First-principles data

trigonal tellurium, under uniaxial strain of +2.25% in the [1-100] direction by PBE+D3 (remark: without LO-TO splitting) -> maximum zone-center phonon frequency (no LO-TO splitting) 128 cm-1; vs expt.: unstrained Te (P3221): highest zone-centre phonon 141 cm⁻¹ (Raman at room temperature)
Pb2SnHfO6 in P4/mmm by SevenNet-l3i5 (machine-learned potential) (remark: without LO-TO splitting) -> maximum zone-center phonon frequency (no LO-TO splitting) 718 cm-1
gold(I) bromide (AuBr) in P4_2/ncm, under uniaxial strain of -4.5% in the [100] direction by PBE+D3(BJ) (remark: without LO-TO splitting) -> maximum zone-center phonon frequency (no LO-TO splitting) 239 cm-1
Ge9Si in R3m by GFN1-xTB (tight binding) (remark: without LO-TO splitting) -> maximum zone-center phonon frequency (no LO-TO splitting) 312 cm-1
2H-tungsten diselenide in P6_3/mmc by rVV10 (remark: without LO-TO splitting) -> maximum zone-center phonon frequency (no LO-TO splitting) 290 cm-1; vs expt.: highest zone-centre phonon 310 cm⁻¹ (resonant Raman scattering)
wurtzite aluminum arsenide in P6_3mc by GFN1-xTB (tight binding) (remark: without LO-TO splitting) -> maximum zone-center phonon frequency (no LO-TO splitting) 343 cm-1; vs expt.: AlAs (zinc blende, F-43m): highest zone-centre phonon 363 cm⁻¹ (Raman)
molybdenum diselenide (MoSe2), nanosheet by r2SCAN (remark: without LO-TO splitting) -> maximum zone-center phonon frequency (no LO-TO splitting) 353 cm-1
InGaTe2, sheet by PBE+D3(BJ) (remark: without LO-TO splitting) -> maximum zone-center phonon frequency (no LO-TO splitting) 253 cm-1
InAlPAs in R3m by SevenNet-l3i5 (machine-learned potential) (remark: without LO-TO splitting) -> maximum zone-center phonon frequency (no LO-TO splitting) 358 cm-1
LiNbS3 in R-3c by MACE-MPA-0 (machine-learned potential) (remark: without LO-TO splitting) -> maximum zone-center phonon frequency (no LO-TO splitting) 383 cm-1
InGaAs2 in P3m1, -3% biaxial strain in the (10-10) plane by PET-OMat-S (machine-learned potential) (remark: without LO-TO splitting) -> maximum zone-center phonon frequency (no LO-TO splitting) 246 cm-1
cubic sodium selenoantimonate by r2SCAN (remark: without LO-TO splitting) -> maximum zone-center phonon frequency (no LO-TO splitting) 254 cm-1
MoCo2Al in P4/mmm by PBE (remark: without LO-TO splitting) -> maximum zone-center phonon frequency (no LO-TO splitting) 343 cm-1
InB3P4 in P-43m by WC (remark: without LO-TO splitting) -> maximum zone-center phonon frequency (no LO-TO splitting) 647 cm-1
Na3In3P2 in Pmmm by MACE-MPA-0 (machine-learned potential) (remark: without LO-TO splitting) -> maximum zone-center phonon frequency (no LO-TO splitting) 347 cm-1
Mg2ScTaO6 in P4/mmm by SevenNet-l3i5 (machine-learned potential) (remark: without LO-TO splitting) -> maximum zone-center phonon frequency (no LO-TO splitting) 818 cm-1